1. rhombohedral Bi (space group R-3m), -3% uniaxial strain along [1-100]: DFT (PBEsol) lattice constant a 4.433 angstrom, unit cell dimension c 11.79 angstrom, mass density 10.19 g/cm^3, mean nearest-neighbour (NN) spacing 3.055 angstrom, shortest Bi–X distance (X in the first shell) 3.055 angstrom, maximum distance from Bi to its first-shell neighbors 3.450 angstrom [lab value: unstrained Bi (R-3m): density 9.747 g/cm³ (at STP); unstrained Bi (rhombohedral, R-3m): a = 4.546, c = 11.862 Å (298 K)]
2. FeAsS (space group No. 14), biaxial ε_∥ = -2%, (100) plane: DFT-LDA lattice constant a 5.652 angstrom, unit cell dimension b 5.449 angstrom, unit cell dimension c 5.541 angstrom, mass density 6.825 g/cm^3, mean nearest-neighbour (NN) spacing 2.182 angstrom, shortest As–X distance (X in the first shell) 2.295 angstrom [lab value: FeAsS (P21/c): a = 5.761, b = 5.684, c = 5.767 Å (single crystal, 298 K, single-crystal X-ray diffraction, on the paper's own axes); unstrained FeAsS (arsenopyrite, P21/c): density 6.18 g/cm³ (calculated from cell, X-ray cell)]
3. Eu3Ga4Si6 (space group No. 164): PBE+U lattice constant a 4.167 angstrom, unit cell dimension c 19.16 angstrom
4. AlB2-type MgB2 (space group No. 191), under 6 GPa pressure: DFT (PBE) lattice constant a 3.045 angstrom, unit cell dimension c 3.451 angstrom, mass density 2.753 g/cm^3, mean nearest-neighbour (NN) spacing 1.993 angstrom, shortest Mg–X distance (X in the first shell) 2.463 angstrom, maximum distance from Mg to its first-shell neighbors 2.463 angstrom [lab value: MgB2 (AlB2 type, P6/mmm) at ambient pressure: a = 3.084, c = 3.522 Å; MgB2 (P6/mmm) at ambient pressure: density 2.57 g/cm³]
5. ZrTiVN3 (space group P3m1): DFT (r2SCAN) lattice constant a 3.067 angstrom, unit cell dimension c 7.421 angstrom, mass density 6.372 g/cm^3, mean nearest-neighbour (NN) spacing 2.136 angstrom, shortest N–X distance (X in the first shell) 2.103 angstrom, maximum distance from N to its first-shell neighbors 2.252 angstrom
6. TlAlF4 (space group No. 123): DFT (PBEsol) lattice constant a 3.646 angstrom, unit cell dimension c 6.320 angstrom, mass density 6.075 g/cm^3, mean nearest-neighbour (NN) spacing 1.987 angstrom, shortest Al–X distance (X in the first shell) 1.785 angstrom, maximum distance from Al to its first-shell neighbors 1.823 angstrom [lab value: a = 3.616, c = 6.366 Å (TlAlF4 type), density 6.09 g/cm³ (tetragonal)]
7. Ag3Cu2NiSn2 (space group No. 160), under 12 GPa pressure: DFT (PBEsol) lattice constant a 4.356 angstrom, unit cell dimension c 21.43 angstrom, mass density 10.57 g/cm^3, mean nearest-neighbour (NN) spacing 2.608 angstrom, shortest Ag–X distance (X in the first shell) 2.597 angstrom, maximum distance from Ag to its first-shell neighbors 3.172 angstrom
8. Hf3ZrO8 (space group No. 111), uniaxially strained by -1% along [001]: DFT (r2SCAN) lattice constant a 5.073 angstrom, unit cell dimension c 5.157 angstrom, mass density 9.444 g/cm^3, mean nearest-neighbour (NN) spacing 2.063 angstrom, mean transverse normal strain 0.111 %
9. MgCdHf2O6 (space group No. 146): DFT (PBEsol) lattice constant a 5.402 angstrom, unit cell dimension c 14.35 angstrom, mass density 8.098 g/cm^3, mean nearest-neighbour (NN) spacing 2.054 angstrom, shortest Hf–X distance (X in the first shell) 2.026 angstrom, maximum distance from Hf to its first-shell neighbors 2.145 angstrom
10. Rb2CaHfSe4 (space group No. 12), uniaxially strained by +2.4% along [100]: DFT (PBEsol) lattice constant a 16.16 angstrom, unit cell dimension b 4.015 angstrom, unit cell dimension c 7.190 angstrom, mass density 5.107 g/cm^3, mean nearest-neighbour (NN) spacing 2.881 angstrom, shortest Rb–X distance (X in the first shell) 3.358 angstrom
11. Ca2In (space group No. 62), biaxial ε_∥ = +1%, (001) plane: DFT (PBEsol) lattice constant a 7.155 angstrom, unit cell dimension b 5.364 angstrom, unit cell dimension c 9.769 angstrom, mass density 3.454 g/cm^3, mean nearest-neighbour (NN) spacing 3.235 angstrom, shortest Ca–X distance (X in the first shell) 3.182 angstrom [lab value: Ca2In (Pnma): a = 7.275, b = 5.371, c = 9.99 Å (diffraction, on the paper's own axes)]
12. Sr2HfRuO6 (space group No. 87): DFT (PBE) lattice constant a 5.685 angstrom, unit cell dimension c 8.131 angstrom, mass density 6.960 g/cm^3, mean nearest-neighbour (NN) spacing 2.138 angstrom, shortest Sr–X distance (X in the first shell) 2.654 angstrom, maximum distance from Sr to its first-shell neighbors 3.081 angstrom
13. SiSn (space group No. 38): DFT (PBE) lattice constant a 4.275 angstrom, unit cell dimension b 8.579 angstrom, unit cell dimension c 12.19 angstrom, mass density 4.363 g/cm^3, mean nearest-neighbour (NN) spacing 2.577 angstrom
14. CdZn3Se4 (space group No. 8), under 12 GPa pressure: DFT (PBE) lattice constant a 14.56 angstrom, unit cell dimension b 3.889 angstrom, unit cell dimension c 6.754 angstrom, mass density 6.069 g/cm^3, mean nearest-neighbour (NN) spacing 2.381 angstrom
15. Pb5C3Ge2 (space group No. 156), under 4.5 GPa pressure: DFT (r2SCAN) lattice constant a 3.665 angstrom, unit cell dimension c 18.79 angstrom, mass density 9.248 g/cm^3, mean nearest-neighbour (NN) spacing 2.416 angstrom, shortest C–X distance (X in the first shell) 2.254 angstrom, maximum distance from C to its first-shell neighbors 2.266 angstrom
16. Mo2S3Te (space group No. 44): PBE+D3(BJ) lattice constant a 3.234 angstrom, unit cell dimension b 25.45 angstrom, unit cell dimension c 5.566 angstrom, mass density 6.028 g/cm^3, mean nearest-neighbour (NN) spacing 2.451 angstrom
17. B11 TiAg (space group P4/nmm), at 3 GPa: DFT (PBEsol) lattice constant a 2.849 angstrom, unit cell dimension c 7.980 angstrom, mass density 7.984 g/cm^3, mean nearest-neighbour (NN) spacing 2.799 angstrom, shortest Ti–X distance (X in the first shell) 2.749 angstrom, maximum distance from Ti to its first-shell neighbors 2.870 angstrom [lab value: TiAg (tP4, P4/nmm) at ambient pressure: a = 4.11 Å]
18. CuInO2 (space group P4mm): DFT (PBE) lattice constant a 3.997 angstrom, unit cell dimension c 3.294 angstrom, mass density 6.640 g/cm^3, mean nearest-neighbour (NN) spacing 2.073 angstrom, shortest Cu–X distance (X in the first shell) 2.013 angstrom, maximum distance from Cu to its first-shell neighbors 2.013 angstrom
19. C15 YAl2: DFT (PBE) lattice constant a 7.874 angstrom, mass density 3.888 g/cm^3, mean nearest-neighbour (NN) spacing 2.944 angstrom, shortest Al–X distance (X in the first shell) 2.784 angstrom, maximum distance from Al to its first-shell neighbors 2.784 angstrom [lab value: a = 7.853 Å (C15), density 3.933 g/cm³ (X-ray density)]
20. KCrAs2S7 (space group No. 5), biaxial ε_∥ = +1.6%, (001) plane: DFT (PBEsol) lattice constant a 9.001 angstrom, unit cell dimension b 9.954 angstrom, unit cell dimension c 6.283 angstrom, mass density 2.777 g/cm^3, mean nearest-neighbour (NN) spacing 2.308 angstrom, shortest S–X distance (X in the first shell) 2.170 angstrom
21. wurtzite ZnSe (space group No. 186): DFT (PBE) lattice constant a 4.047 angstrom, unit cell dimension c 6.645 angstrom, mass density 5.086 g/cm^3, mean nearest-neighbour (NN) spacing 2.481 angstrom [lab value: a = 4.003, c = 6.54 Å (single crystal), density 5.26 g/cm³ (wurtzite, 300 K)]
22. HfZr3Se8 (space group Cmmm): DFT (PBEsol) lattice constant a 8.294 angstrom, unit cell dimension b 13.23 angstrom, unit cell dimension c 4.929 angstrom, mass density 6.655 g/cm^3, mean nearest-neighbour (NN) spacing 2.744 angstrom
23. Ga7AlP8 (space group No. 156), biaxial ε_∥ = -3%, (0001) plane: DFT (PBEsol) lattice constant a 3.720 angstrom, unit cell dimension c 25.60 angstrom, mass density 4.129 g/cm^3, mean nearest-neighbour (NN) spacing 2.309 angstrom, shortest P–X distance (X in the first shell) 2.308 angstrom, maximum distance from P to its first-shell neighbors 2.366 angstrom
24. hexagonal CdTe: DFT (PBE) lattice constant a 4.676 angstrom, unit cell dimension c 7.665 angstrom, mass density 5.492 g/cm^3, mean nearest-neighbour (NN) spacing 2.866 angstrom, shortest Cd–X distance (X in the first shell) 2.866 angstrom, maximum distance from Cd to its first-shell neighbors 2.871 angstrom [lab value: a = 4.58, c = 7.5 Å (wurtzite), density 5.9 g/cm³ (wurtzite, 300 K)]
25. ErCr6Sn6 (space group No. 65): DFT (PBE) lattice constant a 5.675 angstrom, unit cell dimension b 9.392 angstrom, unit cell dimension c 9.123 angstrom
26. Al2SeS (space group No. 160), biaxial ε_∥ = +1.2%, (0001) plane: PBE+D3(BJ) lattice constant a 3.680 angstrom, unit cell dimension c 47.65 angstrom, mass density 2.942 g/cm^3, mean nearest-neighbour (NN) spacing 2.394 angstrom, shortest Al–X distance (X in the first shell) 2.349 angstrom, maximum distance from Al to its first-shell neighbors 2.568 angstrom
27. CoNi3Si8 (space group No. 47), biaxial ε_∥ = +0.75%, (001) plane: DFT (r2SCAN) lattice constant a 3.819 angstrom, unit cell dimension b 5.355 angstrom, unit cell dimension c 7.548 angstrom, mass density 4.946 g/cm^3, mean nearest-neighbour (NN) spacing 2.305 angstrom, shortest Ni–X distance (X in the first shell) 2.310 angstrom
28. Lu5Co2In4 (space group No. 55): DFT (PBE) lattice constant a 7.813 angstrom, unit cell dimension b 17.72 angstrom, unit cell dimension c 3.514 angstrom
29. MoSeS (space group No. 12), biaxial ε_∥ = +1%, (100) plane: r2SCAN+D3(BJ) lattice constant a 25.94 angstrom, unit cell dimension b 3.267 angstrom, unit cell dimension c 5.647 angstrom, mass density 5.863 g/cm^3, mean nearest-neighbour (NN) spacing 2.447 angstrom, shortest Mo–X distance (X in the first shell) 2.403 angstrom
30. L21 FeCo2In, uniaxially strained by +1% along [111]: DFT (PBEsol) lattice constant a 5.891 angstrom, mass density 9.373 g/cm^3, mean nearest-neighbour (NN) spacing 2.542 angstrom, shortest In–X distance (X in the first shell) 2.547 angstrom, maximum distance from In to its first-shell neighbors 2.562 angstrom, mean transverse normal strain -0.278 % [lab value: unstrained FeCo2In (Fm-3m): a = 5.716 Å (diffraction)]
31. TaNbO5 (space group No. 6), biaxial ε_∥ = -2%, (001) plane: DFT (PBEsol) lattice constant a 3.764 angstrom, unit cell dimension b 3.777 angstrom, unit cell dimension c 6.865 angstrom, mass density 6.270 g/cm^3, mean nearest-neighbour (NN) spacing 1.896 angstrom, shortest O–X distance (X in the first shell) 1.867 angstrom
32. Co5PdO8 (space group R-3m): PBE+U lattice constant a 5.936 angstrom, unit cell dimension c 14.76 angstrom